Q: What does r2SCAN give for BeZn2Se3 [P3m1]?
A: The ρ is 4.989 g/cc, the average nearest-neighbor distance is 2.341 Å, the cell parameter a is 3.891 Å, the c-axis lattice parameter is 9.565 Å and the ⟨dNN⟩ (Se site, 4-fold coordination) is 2.387 Å.

Q: What does r2SCAN give for InGaSb2 [R3m]?
A: The ρ is 5.548 g/cc, the average nearest-neighbor distance is 2.716 Å, the cell parameter a is 4.486 Å, the c-axis lattice parameter is 44.11 Å and the ⟨dNN⟩ (Sb site, 4-fold coordination) is 2.752 Å.

Task: estimate the r2SCAN result for ordered CsLiCdSe1.5S0.5 [C2].
Answer: ρ 4.571 g/cc, average nearest-neighbor distance 2.827 Å, cell parameter a 6.178 Å, b 14.72 Å, c-axis lattice parameter 6.179 Å and angle β between the conventional lattice vectors a and c 90.23 degrees

Q: What does r2SCAN give for ZrOSe [P4/nmm]?
A: The ρ is 6.861 g/cc, the average nearest-neighbor distance is 2.432 Å, the cell parameter a is 3.673 Å, the c-axis lattice parameter is 6.681 Å and the ⟨dNN⟩ (Se site, 13-fold coordination) is 3.025 Å.

Task: estimate the r2SCAN result for InScMo2O8 [P-3m1].
Answer: ρ 3.726 g/cc, average nearest-neighbor distance 1.881 Å, cell parameter a 5.818 Å, c-axis lattice parameter 7.293 Å and ⟨dNN⟩ (Sc site, 6-fold coordination) 2.089 Å

Q: What does r2SCAN give for Ga2B5As2Sb5 [R3m]?
A: The ρ is 5.782 g/cc, the average nearest-neighbor distance is 2.273 Å, the cell parameter a is 3.776 Å, the c-axis lattice parameter is 66.45 Å and the ⟨dNN⟩ (B site, 4-fold coordination) is 2.275 Å.

Task: estimate the r2SCAN result for PtN2 [Pa-3] (+1.6% biaxial strain in the (001) plane).
Answer: ρ 12.87 g/cc, average nearest-neighbor distance 1.639 Å, shortest bond length from N to its first coordination sphere 1.417 Å, longest center-to-vertex distance in the N coordination polyhedron 1.417 Å and strain perpendicular to the (001) plane -0.383 %

Q: What does r2SCAN give for RhCu4Al3 [P3m1]?
A: The ρ is 6.878 g/cc, the average nearest-neighbor distance is 2.525 Å, the cell parameter a is 2.733 Å, the c-axis lattice parameter is 16.35 Å and the ⟨dNN⟩ (Rh site, 12-fold coordination) is 2.651 Å.

Task: estimate the HSE06 result for NaCu2VSe4 [P-42m].
Answer: ρ 3.760 g/cc, average nearest-neighbor distance 2.408 Å, cell parameter a 5.644 Å, c-axis lattice parameter 7.165 Å and ⟨dNN⟩ (Na site, 4-fold coordination) 2.912 Å

Q: What does r2SCAN give for NaGeAs [P3m1]?
A: The ρ is 4.023 g/cc, the average nearest-neighbor distance is 2.690 Å, the cell parameter a is 3.772 Å, the c-axis lattice parameter is 5.711 Å and the ⟨dNN⟩ (Na site, 6-fold coordination) is 3.123 Å.

When NaNbO3 (orthorhombic, Pbcm) is measured, the density is 4.55 g/cm³.
Task: estimate the HSE06 result for NaNbO3 [P4mm].
Answer: ρ 4.398 g/cc, average nearest-neighbor distance 2.017 Å, cell parameter a 3.900 Å, c-axis lattice parameter 4.068 Å and ⟨dNN⟩ (Na site, 12-fold coordination) 2.818 Å

Task: estimate the r2SCAN result for YScB4 [Pmmm] (1 + 1 superlattice).
Answer: ρ 4.401 g/cc, average nearest-neighbor distance 2.084 Å, cell parameter a 3.220 Å, b 3.704 Å, c-axis lattice parameter 5.604 Å and mean Sc–neighbor distance (12 nearest neighbors) 2.603 Å

Task: estimate the r2SCAN result for MgTi2Ir3 [P4/mmm].
Answer: ρ 12.87 g/cc, average nearest-neighbor distance 2.646 Å, cell parameter a 2.998 Å, c-axis lattice parameter 10.00 Å and ⟨dNN⟩ (Mg site, 12-fold coordination) 2.851 Å

Q: What does r2SCAN+rVV10 give for PtMnS4 [P2/m] (remark: not the ground state)?
A: The ρ is 5.557 g/cc, the average nearest-neighbor distance is 2.359 Å, the cell parameter a is 5.485 Å, the b is 3.461 Å, the c-axis lattice parameter is 5.955 Å and the angle β between the conventional lattice vectors a and c is 90.27 degrees.

Experimentally, TlPd5As (P4/mmm) has a = 4.001, c = 7.043 Å (powder XRD).
Task: estimate the r2SCAN result for TlPd5As [P4/mmm].
Answer: ρ 11.66 g/cc, average nearest-neighbor distance 2.598 Å, cell parameter a 4.032 Å, c-axis lattice parameter 7.110 Å and ⟨dNN⟩ (Tl site, 12-fold coordination) 2.882 Å

Task: estimate the r2SCAN result for Au2In5Sn3 [P1].
Answer: ρ 8.825 g/cc, average nearest-neighbor distance 2.850 Å, cell parameter a 6.388 Å, b 6.585 Å, c-axis lattice parameter 6.768 Å and mean Sn–neighbor distance (4 nearest neighbors) 2.950 Å